zinc-blende SiGe (F-43m); HSE06@PBE; calculated band gap Eg 1.1 eV [measured: Si0.5Ge0.5 (alloy, amorphous): optical gap 1.45 eV (film, hydrogenated a-Si,Ge:H, about 50 at.% Ge, glow discharge, Tauc plot)]
AlBN2 (Pmc2_1); DFT (PBEsol); calculated band gap Eg 3.9 eV
wurtzite CdTe (P63mc); HSE06@PBE; calculated band gap Eg 1.5 eV [measured: CdTe (wurtzite, P63mc): band gap 1.53 eV (nanostructure, micro-photoluminescence)]
Y3Au3Se4S2 (R3); DFT (PBE); calculated band gap Eg 0.0 eV
3R-MoSe2 (R3m), sheet, 4 layers; rev-vdW-DF2; calculated band gap Eg 0.8 eV [measured: MoSe2 (3-layer polytype, R3m): optical gap 1.51 eV (nanostructure, 2 layers, photoluminescence)]
GaInSSe (R3m); PBE0@PBE; calculated band gap Eg 1.7 eV
(001) pyrite-type palladium diarsenide surface, film thickness 6.0 Å; optB88-vdW (remark: doubtful: the gap is so narrow that the bands may be crossed or inverted); calculated band gap Eg 0.1 eV
(11-20) wurtzite aluminium arsenide surface, film thickness 10.0 Å; HSE06@PBE; calculated band gap Eg 2.2 eV [measured: bulk AlAs (F-43m): band gap 2.16 eV (approximate)]
GaInSe2 (R3m), 2D sheet, 3-layer-thick film; HSE06@PBE; calculated band gap Eg 1.3 eV
MoWSe2STe, 2D sheet; HSE06@PBE; calculated band gap Eg 2.0 eV
(100) Hf2GeSi3 surface (C2), film thickness 6.6 Å; DFT (PBE); calculated band gap Eg 0.0 eV
(100) α-cristobalite silicon(IV) oxide surface (P4_12_12), film thickness 7.6 Å; PBE0@PBE; calculated band gap Eg 8.3 eV [measured: bulk SiO2 (phase not stated): band gap 9.0 eV (indirect)]
(11-20) Al2NP surface (P3m1), film thickness 7.0 Å; DFT (PBE); calculated band gap Eg 1.5 eV
(0001) hcp elemental iron surface (P6_3/mmc), film thickness 9.5 Å; DFT-LDA (remark: doubtful); calculated band gap Eg 0.0 eV [measured: bulk Fe (Im-3m): band gap 0 eV (a metal, no gap)]
(11-20) GaInNAs surface (P3m1), film thickness 3.8 Å; DFT (PBE); calculated band gap Eg 1.7 eV
VGe2As (R3m), sheet, 2 layers; rev-vdW-DF2; calculated band gap Eg 0.0 eV
rutile VO2 (P42/mnm), (001) surface, 4.3 Å film; PBE+U; calculated band gap Eg 0.8 eV [measured: bulk VO2 (P21/c): band gap 0.6 eV (298 K)]
Cs4Sn3PbI12 (Pm); DFT (PBE); calculated band gap Eg 2.1 eV
(110) zinc-blende ZnTe surface, film thickness 6.4 Å; DFT (PBE); calculated band gap Eg 1.8 eV [measured: bulk ZnTe (F-43m): band gap 2.2 eV (approximate)]
BaS (barium monosulfide), (110)-oriented film, ≈11-Å-thick layer; HSE06@PBE; calculated band gap Eg 2.6 eV
zinc-blende InP (F-43m), (110) surface, 8.4 Å film; HSE06@PBE; calculated band gap Eg 1.9 eV [measured: bulk InP (sphalerite, F-43m): band gap 1.35 eV (at Γ)]
Al3Ga2Sb5 (Cm); vdW-DF-cx; calculated band gap Eg 0.5 eV
(100) Sn2NiPd surface (Pmn2_1), film thickness 3.9 Å; DFT (PBEsol); calculated band gap Eg 0.0 eV
(100) BiBaO2Cl surface (Cmcm), film thickness 11.6 Å; HSE06 hybrid DFT; calculated band gap Eg 3.1 eV [measured: bulk BiBaO2Cl (Cmcm): band gap 3.71 eV (powder, UV-vis diffuse reflectance)]